Calculations on the (101) face of Ag2GaAlTe4 in I-4 (Te-terminated, with Ga beneath, from the bulk band edges) with HSE yield a VBM depth below vacuum of 5.56 eV. Calculations on the (10-11) face of RbMgCl3 in P6_3/mmc (terminated by Cl (out of RbCl3), with RbCl beneath, from the bulk band edges) with r²SCAN+rVV10 yield a VBM depth below vacuum of 7.20 eV. With HSE, we obtain for the (01-12) face of CoSn(BO3)2 in R-3 (terminated by a half layer of B2O2, with 2 O beneath, from the bulk band edges) a VBM depth below vacuum of 8.31 eV. Calculations on the (102) face of ErAsTe in Pnma (As-terminated, with Te, Te, As and Er beneath, from the bulk band edges) with r²SCAN (remark: 4f levels left out) yield a VBM depth below vacuum of 5.10 eV. With HSE, we obtain for the (01-120) surface of CdGa4Sb4Se in R3m (ending in Se over CdGa4Sb4, from the bulk band edges) a VBM depth below vacuum of 4.84 eV. Calculations on the (001) face of Cu4TiSe4 in I-42m (terminated by a half layer of Cu, with 2 Se beneath, from the bulk band edges) with HSE yield a VBM depth below vacuum of 4.57 eV. Calculations on the (001) surface of InAl7N8 in Cm (ending in InAlN2 over Al2N2, from the bulk band edges) with HSE yield a VBM depth below vacuum of 5.92 eV. With HSE, we obtain for the (010) face of epsilon-Fe2O3 (O-terminated, with a half layer of O and Fe beneath, from the bulk band edges) a VBM depth below vacuum of 7.81 eV. When Fe2O3 (hematite (alpha, corundum type), R-3c) is measured, the ionisation energy is 6.6 eV (film, photoelectron spectroscopy). With r²SCAN+U, we obtain for the (110) face of cubic double perovskite Sr2CrTaO6 (terminated by a half layer of O, with Sr2CrTaO2 beneath, from the bulk band edges) a VBM depth below vacuum of 5.78 eV. With r²SCAN+rVV10, we obtain for the (1-10) face of Nb2S9 in P-1 (S-terminated, with S and 2 S beneath, from the bulk band edges) a VBM depth below vacuum of 5.14 eV. With r²SCAN, we obtain for the (001) face of Zn2Ge2AsP3 in C2 (terminated by a half layer of As, with Zn beneath, from the bulk band edges) a VBM depth below vacuum of 4.73 eV. Calculations on the (110) face of Ce4NS3Cl3 in Cmc2_1 (S-terminated, with 2 Cl beneath, from the bulk band edges) with r²SCAN yield a VBM depth below vacuum of 4.47 eV. Calculations on the (211) face of cubic K2TeCl6 (terminated by a half layer of Cl, with KTeCl (out of K2TeCl2) and 4 Cl beneath, from the bulk band edges) with r²SCAN+rVV10 yield a VBM depth below vacuum of 6.28 eV. Calculations on the (001) face of beta-CrPO4 (terminated by a half layer of Cr, with O beneath, from the bulk band edges) with r²SCAN+U yield a VBM depth below vacuum of 5.86 eV. With HSE, we obtain for the (211) face of CsCl-type SrS (SrS-terminated, with SrS beneath, from the bulk band edges) a VBM depth below vacuum of 4.47 eV. Calculations on the (20-1) face of Y2Ag3BiS6 in C2/m (terminated by a half layer of Ag, with Ag and 3 S beneath, from the bulk band edges) with r²SCAN yield a VBM depth below vacuum of 4.60 eV. Calculations on the (111) surface of BaMgCoF6 in C2/c (ending in F over Co and F, from the bulk band edges) with r²SCAN+U yield a VBM depth below vacuum of 6.43 eV. Calculations on the (100) face of tetragonal Sr2NiWO6 (O-terminated, with O beneath, from the bulk band edges) with r²SCAN+U yield a VBM depth below vacuum of 6.47 eV. With HSE, we obtain for the (011) surface of BaO3 in Aea2 (ending in half a plane of O over 2 O, from the bulk band edges) a VBM depth below vacuum of 4.85 eV. With r²SCAN, we obtain for the (102) face of BaCuSeF in P4/nmm (CuF-terminated, with Ba beneath, from the bulk band edges) a VBM depth below vacuum of 3.39 eV. When BaCuSeF (P4/nmm) is measured, the ionisation energy is 5.17 eV (film, XPS/UPS). Calculations on the (11-1) face of Cd2Zn2Te3Se in C2 (Se-terminated, with CdZn beneath, from the bulk band edges) with r²SCAN+rVV10 yield a VBM depth below vacuum of 5.50 eV. With r²SCAN+U, we obtain for the (010) face of ZnNi4O5 in Immm (ZnNi4O5-terminated, with ZnNi4O5 beneath, from the bulk band edges) a VBM depth below vacuum of 5.06 eV. Calculations on the (101) face of CdZn2S3 in Cc (S-terminated, with CdZn2S beneath, from the bulk band edges) with r²SCAN yield a VBM depth below vacuum of 6.24 eV. Calculations on the (001) face of β-Na2CuP2O7 (terminated by a half layer of CuO2, with O beneath, from the bulk band edges) with HSE yield a VBM depth below vacuum of 7.70 eV. With r²SCAN+rVV10, we obtain for the (001) face of TlSn2Br5 in I4/mcm (terminated by a half layer of Tl, with 2 Br beneath, from the bulk band edges) a VBM depth below vacuum of 5.92 eV. Calculations on the (112) face of Bi14MoO24 in P1 (BiO-terminated, with Bi2O2 and BiO3 beneath, from the bulk band edges) with r²SCAN yield a VBM depth below vacuum of 5.43 eV. Calculations on the (110) face of Cu2ZnSiTe2Se2 in C2 (terminated by a half layer of Zn, with Te beneath, from the bulk band edges) with HSE yield a VBM depth below vacuum of 4.89 eV. Calculations on the (010) face of CaCl2-type PtO2 (O-terminated, with Pt beneath, from the bulk band edges) with r²SCAN yield a VBM depth below vacuum of 7.20 eV. With HSE, we obtain for the (011) face of Hf2N2S in Immm (N-terminated, with Hf beneath, from the bulk band edges) a VBM depth below vacuum of 5.93 eV. With HSE, we obtain for the (101) face of Sr2PdO3 in Immm (Sr-terminated, with O beneath, from the bulk band edges) a VBM depth below vacuum of 3.03 eV. Calculations on the (10-1) face of MgCdTe2 in Pm (terminated by a half layer of Cd, with Te beneath, from the bulk band edges) with HSE yield a VBM depth below vacuum of 5.43 eV. With r²SCAN+rVV10, we obtain for the (101) face of CuAuAl2Te4 in I-4 (Te-terminated, with Al beneath, from the bulk band edges) a VBM depth below vacuum of 5.23 eV.